Computed values

According to r2SCAN, LaTa₇O₁₉ (P6̄c2, hexagonal) has an E_form of -3.21 eV per atom.
At the r²SCAN+rVV10 level, AgCuSF₆ (P1, triclinic) shows an E_form of -1.62 eV per atom.
According to r²SCAN+rVV10, CoGeNS₂ (P3̄, trigonal) has an E_form of -0.24 eV per atom.
In the lab, Na2SnO3 (phase not stated) shows a formation enthalpy of -276 kcal/mol (298 K). At the HSE06 level, Na2SnO3 (C2/c) shows an E_form of -1.75 eV per atom.
According to r²SCAN+rVV10, SnC (R3̄, rhombohedral) has an E_form of 0.07 eV per atom.
According to r²SCAN+rVV10, Cd₄TeSe₃ (R3m, rhombohedral) has an E_form of -0.66 eV per atom.
According to r²SCAN+U+rVV10, VO(NO₃)₂ (I4/mcm, tetragonal) has an E_form of -0.86 eV per atom.
According to r²SCAN+rVV10, NaIn₄As₃ (R3̄m, rhombohedral) has an E_form of -0.30 eV per atom.
According to r2SCAN, Ag2CrSi (P4/nmm) has an E_form of -0.05 eV per atom.
At the r2SCAN level, Ti₈TaTlSi₂C₆ (P3̄m1, trigonal) shows an E_form of -0.86 eV per atom.
At the r²SCAN+U level, CuCdO₂ (P4/mmm, tetragonal) shows an E_form of -0.94 eV per atom.
According to r2SCAN, Ac₄Fe₄NiGe₇ (Cm, monoclinic) has an E_form of -0.51 eV per atom.
According to r²SCAN+rVV10, Ga₂IrO₅ (P2/m, monoclinic) has an E_form of -1.64 eV per atom.
According to r²SCAN+rVV10, LaCu₃Sb₂ (C2/m, monoclinic) has an E_form of -0.53 eV per atom.
In experiments on AlF3 (R-3c), the formation enthalpy is -1511 kJ/mol (298.15 K, evaluated thermochemical table). According to r2SCAN, AlF₃ (I4₁32, cubic) has an E_form of -3.73 eV per atom.
According to r²SCAN+rVV10, LaAlSiS₅ (P2₁/c, monoclinic) has an E_form of -1.48 eV per atom.
According to r²SCAN+rVV10, CaAlC₂ (P2₁/m, monoclinic) has an E_form of -0.23 eV per atom.
According to r²SCAN+rVV10, Fe5AgSe2 (Cmcm) has an E_form of -0.10 eV per atom.
According to r2SCAN, Sc₄B (P6̄m2, hexagonal) has an E_form of -0.26 eV per atom.
At the r2SCAN level, Cu₂HfO₃ (P6₃cm, hexagonal) shows an E_form of -2.05 eV per atom.
According to r2SCAN, Ag₂Ir₂O₅ (P2/m, monoclinic) has an E_form of -0.67 eV per atom.
According to r²SCAN+rVV10, LuAg3Br6 (P2/c) has an E_form of -1.07 eV per atom.
According to r²SCAN+rVV10, Sc2WTe5 (P1) has an E_form of -0.92 eV per atom.
At the r2SCAN level, AuTaO4 (P-1) shows an E_form of -1.76 eV per atom.
At the r2SCAN level, La2MnIrN4 (I41/a) shows an E_form of -0.98 eV per atom.
According to r²SCAN+U, Cu₂Co₃O₅ (Pc, monoclinic) has an E_form of -1.05 eV per atom.
At the r2SCAN level, VMnH₄ (I4₁/amd, tetragonal) shows an E_form of -0.16 eV per atom.
At the r2SCAN level, Ca₂YP (P4/nmm, tetragonal) shows an E_form of -0.93 eV per atom.
At the r²SCAN+rVV10 level, ThCu5Sb3 (Pm) shows an E_form of -0.28 eV per atom.
According to r2SCAN, InAlO (Pm, monoclinic) has an E_form of -1.77 eV per atom.
At the HSE06 level, La₂Tc₃O₉ (Imma, orthorhombic) shows an E_form of -2.32 eV per atom.
At the r2SCAN level, W₅AuBi (Pmm2, orthorhombic) (non-spin-polarized) shows an E_form of 0.04 eV per atom.